Calculated properties

cubic boron monoarsenide in F$\bar{4}$3m by DFT (PBEsol) -> calculated E$_g$ 1.1 eV [measured: band gap 1.82 eV (cubic (zinc blende), single crystal, 300 K, UV-visible absorption)]
monoclinic HfCoNi$_2$Si$_4$ in Pm, under uniaxial strain of -0.8% in the [100] direction by DFT (PBE) -> calculated E$_g$ 0.0 eV
rhombohedral PbHgSe$_2$ in R3m by DFT-LDA -> calculated E$_g$ 0.6 eV
rhombohedral BST 50/50 (BaSrTi$_2$O$_6$) in R3m, (0001) in-plane biaxial strain of -2% by DFT (PBE) -> calculated E$_g$ 2.3 eV [measured: BaSrTi2O6 (alloy, Pm-3m): band gap 3.46 eV (film, optical absorption edge)]